{"compound": "CrB-type niobium monoboride", "method": "r²SCAN", "average volume per atom [Å³ per atom]": 11, "observed": "volume 11.39 Å³/atom (diffraction)"}